Simulation summary

In experiments on NiGe (Pnma), the volume is 13.40 Å³/atom (diffraction). PET-OMat-S (machine-learned potential) gives nickel monogermanide in Pm-3m an atomic volume of 13 A^3/atom.
PBEsol predicts that ordered Hf0.5Ti0.5NbN2 in P2/m (ε_[001] = -1%, uniaxial) has an atomic volume of 10 A^3/atom.
Experiment gives GaN (wurtzite, P63mc) a density of 6.09 g/cm³ (300 K). rev-vdW-DF2 predicts that gallium mononitride in P6_3/mmc has a crystallographic density Dx of 4.433 g/cm3, a mean nearest-neighbor separation of 1.851 angstrom, a unit-cell parameter a of 3.206 angstrom and a mean bond length between the Ga site and its 3 nearest neighbours of 1.851 angstrom.
WC predicts that L12 ScIr3 has a calculated E_gap of 0.0 eV.
HSE06@PBE predicts that Na2LiAg2F5 in Imm2 (under an applied pressure of 3 GPa) has a calculated E_gap of 2.7 eV.
PBEsol gives Hf2As2S in P-3m1 (remark: doubtful: the cell is unstable against strain in DFT) an elastic stiffness coefficient c11 of 124.9 GPa, an elastic stiffness coefficient c12 of 32.84 GPa, an elastic stiffness coefficient c13 of 14.91 GPa, an elastic stiffness coefficient c33 of 46.45 GPa and an elastic stiffness coefficient c44 of -133.3 GPa.
PBEsol predicts that ordered Ga2.5In0.5N2As in P3m1 has a density of states within about 0.4 eV of the Fermi energy of 0.136 states/eV per atom.
PET-MAD-S 1.6+D3(BJ) (machine-learned potential) gives GaB5N5P in Cm a lowest zone-centre optic mode frequency (negative when imaginary) of 28.74 cm⁻¹.
PBE gives InGaSe2 in R3m a calculated Eg^dir of 0.334 eV.
MACE-MPA-0 (machine-learned potential) predicts that Cr3MnSi4 in R3 (-0.8% biaxial strain in the (0001) plane) has a strain-induced change in total energy of 1.775 meV per atom and an avg. in-plane stress (+ = tension) of -2.896 GPa.
HSEsol gives a nanosheet of ordered PbS0.5Se0.5 (uniaxial ε = +1% along the shortest lattice translation) a calculated Eg^dir of 1.738 eV.
PW91 predicts that ordered Sn0.75Si0.25O2 in Cmmm (ε_[001] = +1%, uniaxial) has a mh* (harmonic average over directions) of 1.656 m_0, a strain-induced change in total energy of 1.113 meV per atom and a stress along the uniaxial loading direction (positive for tension) of 3.034 GPa.
As measured, unstrained SiC (4-layer polytype, P63mc) has an electronic permittivity of 6.78 (along c, fit to measured refractive indices). PBE gives 4H-carborundum (+1.5% biaxial strain in (0001), no Poisson relaxation) a lowest zone-centre optic mode frequency (negative when imaginary) of 190.7 cm⁻¹ and a direction-averaged optical dielectric constant of 7.207.
PBE predicts that ordered AlP0.75As0.25 in R3m (ε_[1-100] = -3%, uniaxial) has a mh* (harmonic average over directions) of 0.335 m_0, a strain-induced change in total energy of 7.361 meV per atom and a stress along the uniaxial loading direction (positive for tension) of -3.566 GPa.
HSE06 gives InScO3 in R32 a calculated E_gap of 4.5 eV.
In the lab, unstrained CuMnO2 (C2/m) shows a volume of 11.38 Å³/atom (diffraction). PBEsol predicts that CuMnO2 in C2/m (ε_[010] = +1.5%, uniaxial) has an atomic volume of 11 A^3/atom.